[HSE06] AgClF (space group P21/c, monoclinic): E_form = -0.8 eV/atom
[HSEsol] Ba4PdO6 (space group R-3c): E_form = -2.2 eV/atom
[HSE06+D3] ordered Cd0.25Zn0.75S (space group P-43m, cubic): E_form = -0.9 eV/atom
[r2SCAN] Hf2VAl3 (space group P63/mmc, hexagonal): E_form = -0.5 eV/atom
[r2SCAN] Ba2ZnN2 (space group I4/mmm, tetragonal): E_form = -0.6 eV/atom
[r2SCAN] Sr3Ge2N2 (space group P21/m, monoclinic): E_form = -0.8 eV/atom
[r2SCAN] LiBaP (space group P-6m2): E_form = -1.1 eV/atom
[HSE06] BeGaON (space group Pca21): E_form = -1.5 eV/atom
[r²SCANh] ErCuO2 (space group R-3m, rhombohedral): E_form = -2.7 eV/atom
[r2SCAN] LuMnSi (space group Pnma, orthorhombic): E_form = -0.7 eV/atom
[r²SCANh] LiHgPO4 (space group P-421m, tetragonal): E_form = -2.0 eV/atom
[r2SCAN] Zr3GeO (space group Cmcm, orthorhombic): E_form = -1.6 eV/atom
[r2SCAN] Ca2AlNbO6 (space group P21/c): E_form = -3.3 eV/atom
[r2SCAN] NbRhSb (space group F-43m, cubic): E_form = -0.4 eV/atom
[r²SCANh] Sr(N3)2 (space group Fddd): E_form = -0.2 eV/atom; vs experimental value: formation enthalpy 1.7 kcal/mol, or 0.0105 eV/atom
[r2SCAN] ordered Ga0.5Al1.5O3 (space group R-3, rhombohedral): E_form = -3.0 eV/atom
[r2SCAN] NdPd2Ag3 (space group Imm2): E_form = -0.4 eV/atom
[HSE06+D3] Ag2CdSnSeS3 (space group Cm, monoclinic): E_form = -0.4 eV/atom
[r²SCAN+U] α-diiron trioxide (space group R-3c, rhombohedral): E_form = -1.7 eV/atom; vs experimental value: formation enthalpy -823 kJ/mol (hexagonal hematite, thermochemical tables)
[r²SCAN+rVV10] α-bismuth sesquioxide: E_form = -1.3 eV/atom; vs experimental value: formation enthalpy -574 kJ/mol, or -1.19 eV/atom (monoclinic, 298 K)
[r2SCAN] AlV3O9 (space group C2/c, monoclinic): E_form = -2.6 eV/atom
[r2SCAN] Ta3SiN (space group Cmcm, orthorhombic): E_form = -0.8 eV/atom
[r2SCAN] Y3Cu6Sn5 (space group Immm): E_form = -0.4 eV/atom
[r2SCAN] Pd2AgGa (space group P4/mmm, tetragonal): E_form = -0.5 eV/atom